Computed values

[PET-OMAD-S (machine-learned potential)] Ti3Pt3Ge2C [I-4m2] (remark: without LO-TO splitting): top zone-centre optical mode = 327 cm⁻¹
[r2SCAN] rhombohedral ordered Cd0.4Zn0.6S0.2Se0.8 [R3m], ε_biax = -3% in the (11-20) plane (remark: without LO-TO splitting): top zone-centre optical mode = 332 cm⁻¹
[rVV10] SiCl4 [I-42m] (remark: without LO-TO splitting): top zone-centre optical mode = 554 cm⁻¹
[PBEsol] cubic ordered Cs0.5Rb0.5VN2 [F-43m], uniaxial strain ∥ [110]: +2% (remark: without LO-TO splitting): top zone-centre optical mode = 1044 cm⁻¹
[r2SCAN] β-molybdenum digermanide, uniaxial strain ∥ [001]: +1.6% (remark: without LO-TO splitting): top zone-centre optical mode = 254 cm⁻¹
[Tersoff (force field)] orthorhombic ordered Si0.5Ge0.5 [Fmmm], at p = 1 GPa (remark: doubtful: it relaxed to a cell whose proportions differ from the given one's by over 8%; without LO-TO splitting): top zone-centre optical mode = 536 cm⁻¹ [lab value: Si0.5Ge0.5 (diamond-type random alloy, Fd-3m): highest zone-centre phonon 490 cm⁻¹ (film, 300 K, Raman scattering)]
[r2SCAN] rhombohedral TlHF2 [R-3m], uniaxial strain ∥ [0001]: -0.5% (remark: without LO-TO splitting): top zone-centre optical mode = 1210 cm⁻¹
[r2SCAN] orthorhombic ordered In0.25Ga0.5Al0.25As [Amm2], uniaxial strain ∥ [100]: -2% (remark: without LO-TO splitting): top zone-centre optical mode = 358 cm⁻¹
[PET-MAD-S 1.6 (machine-learned potential)] ScAgSSe [R3m] (remark: without LO-TO splitting): top zone-centre optical mode = 342 cm⁻¹
[rev-vdW-DF2] HfMoS3Te [P3m1], at 4 GPa (remark: without LO-TO splitting): top zone-centre optical mode = 441 cm⁻¹
[PET-MAD-S 1.6+D3(BJ) (machine-learned potential)] Cd4HgSe2Te3 [R3m] (remark: without LO-TO splitting): top zone-centre optical mode = 183 cm⁻¹
[PET-MAD-S 1.6 (machine-learned potential)] tetragonal Al6P3As2Sb [P-4m2] (remark: without LO-TO splitting): top zone-centre optical mode = 453 cm⁻¹
[HSE06] cubic Ti3Cu [Fm-3m] (remark: without LO-TO splitting): top zone-centre optical mode = 269 cm⁻¹
[r2SCAN] cubic BeZn3S4 [P-43m] (remark: without LO-TO splitting): top zone-centre optical mode = 490 cm⁻¹
[PBEsol] rhombohedral YSc2In2N5 [R-3m], ε_biax = -2.25% in the (0001) plane (remark: without LO-TO splitting): top zone-centre optical mode = 627 cm⁻¹
[PET-OMat-S (machine-learned potential)] In3AlN2As2 [Cm] (remark: without LO-TO splitting): top zone-centre optical mode = 570 cm⁻¹
[HSE06] trigonal GaGeP [P3m1], [0001]–[11-20] shear strain: +3% (remark: without LO-TO splitting): top zone-centre optical mode = 384 cm⁻¹
[PET-OMat-S+D3(BJ) (machine-learned potential)] triclinic KGaGeSeS3 [P1] (remark: without LO-TO splitting): top zone-centre optical mode = 372 cm⁻¹
[r2SCAN] orthorhombic ordered In0.25Ga0.75As [Pmm2] (remark: without LO-TO splitting): top zone-centre optical mode = 264 cm⁻¹
[r2SCAN] tetragonal Si2CGe [P-4m2], uniaxial strain ∥ [100]: -1.5% (remark: without LO-TO splitting): top zone-centre optical mode = 671 cm⁻¹
[PET-OMAD-S (machine-learned potential)] half-Heusler LuPtBi (remark: without LO-TO splitting): top zone-centre optical mode = 122 cm⁻¹
[r2SCAN] orthorhombic Cd6S5Se [C222] (remark: without LO-TO splitting): top zone-centre optical mode = 285 cm⁻¹
[HSEsol] trigonal CaBePH [P3m1] (remark: without LO-TO splitting): top zone-centre optical mode = 1442 cm⁻¹
[HSE12s] hexagonal ZrCuIn [P63mc], cell parameters taken from ZrAuIn (remark: without LO-TO splitting): top zone-centre optical mode = 177 cm⁻¹